Computed values

Task: estimate the r²SCAN result for Li5AgSb2O8 [P-4].
Answer: isotropic shear modulus μ (Hill approximation) 17.01 GPa, Young's modulus (Voigt–Reuss–Hill average) 46.60 GPa, max. Γ phonon freq. (computed cell) 730.1 1/cm, Hill-averaged Poisson ratio 0.370, polycrystalline longitudinal elastic wave velocity v_l 4.279 km/s and transverse elastic wave velocity in the polycrystal 1.945 km/s

Task: estimate the MEAM (force field) result for L12 FePt3 ((001) plane strained biaxially by -1.6%) (remark: not the ground state).
Answer: atomic volume 14.1 A^3/atom
In experiments on unstrained FePt3 (Pm-3m), the volume is 14.42 Å³/atom (diffraction).

Task: estimate the r²SCAN result for BaAuIn2Si [I4mm].
Answer: atomic volume 25.2 A^3/atom

Task: estimate the GGA-PBEsol result for Ca4SeTe3 [#65].
Answer: incompressibility 43 GPa

Task: estimate the LDA+U result for Cu2SnSiO6 [Pmm2] (remark: not the ground state).
Answer: net magnetic moment μ 0.20 μB per atom

Task: estimate the r²SCAN result for MgRh5 [#189] ((0001) plane strained biaxially by +2%).
Answer: lowest ω_opt(Γ) (< 0 if imaginary) 122.3 1/cm

Task: estimate the MS2 result for ZnSnP2 [P-4m2].
Answer: calculated E_g^dir 0.994 eV
As measured, ZnSnP2 (chalcopyrite, I-42d) has a band gap of 1.45 eV (300 K, direct, undoped).

Task: estimate the r²SCAN result for TiNiCuAl [#216].
Answer: atomic volume 12.9 A^3/atom

Task: estimate the vdW-DF result for In5AlSb5As [#156] (remark: doubtful: it includes the strain energy of another functional's geometry).
Answer: formation energy from the elements -0.14 eV/atom

Task: estimate the HISS result for In2Al3Sb5 [#166].
Answer: calculated energy gap 0.00 eV

Task: estimate the GGA-PBEsol result for RhAuSn2 [#164] (lattice fixed to that of NiAuSn2).
Answer: D(E) averaged from about 0.2 eV below to about 0.2 eV above E_F 0.389 states/eV per atom, ⟨v_F⟩ 9.126 10⁵ m/s, orientationally averaged unscreened plasma frequency 7.163 eV, Drude ħω_p (ab-plane component) 7.926 eV, Drude plasma energy ħω_p along the c axis 5.319 eV and bulk resistivity × MFP, directional mean 9.591 10⁻¹⁶ Ω m²

Q: What does HSE give for LaMnGa [P4/nmm] (remark: not the ground state; doubtful)?
A: The formation energy from the elements is -0.45 eV/atom.

Task: estimate the rVV10 result for InAl3TeSe3 [Cm] (remark: doubtful).
Answer: effective mass of electrons 0.14 m₀

Q: What does r²SCAN give for LiAgAl2 [#123] (lattice fixed to that of PdAgAl2)?
A: The calculated energy gap is 0.00 eV.

Q: What does GGA-PBEsol give for ZnCdHgAsI3 [#6]?
A: The atomic volume is 35.0 A^3/atom.

Task: estimate the HSE result for chalcopyrite CuAlSe2.
Answer: atomic volume 21.9 A^3/atom
Experiment gives it a volume of 21.54 Å³/atom (diffraction).

Q: What does GGA-PBEsol give for L12 Ni3Co [#221] ((001) plane strained biaxially by +2.4%)?
A: The atomic volume is 10.6 A^3/atom.

Task: estimate the GGA-PBEsol result for wurtzite GaP ((10-10) plane strained biaxially by +1.5%).
Answer: lowest ω_opt(Γ) (< 0 if imaginary) 76.91 1/cm

Task: estimate the r²SCAN result for ScAgPtZn [#216].
Answer: atomic volume 16.5 A^3/atom

Q: What does optPBE-vdW give for TaSi2 [#70] ([100]–[001] shear strain: +6.75%)?
A: The D(E) averaged from about 0.2 eV below to about 0.2 eV above E_F is 0.279 states/eV per atom, the energy relative to the unstrained structure is 28.09 meV per atom and the shear stress is 8.678 GPa.

Q: What does LDA (VWN) give for Nb3Te2 [#139] ((001) plane strained biaxially by +1%)?
A: The D(E) averaged from about 0.2 eV below to about 0.2 eV above E_F is 0.535 states/eV per atom.

Task: estimate the PET-OMAD-S (machine-learned potential) result for CaCdBi [#139].
Answer: second-order elastic constant C44 10.07 GPa and Hill-averaged Poisson ratio 0.321

Q: What does rVV10 give for Cu2MoBr6 [R-3]?
A: The incompressibility is 23 GPa.

Task: estimate the GGA-PBEsol result for CoAg2SnTe4 [#121] (remark: not the ground state).
Answer: atomic volume 29.6 A^3/atom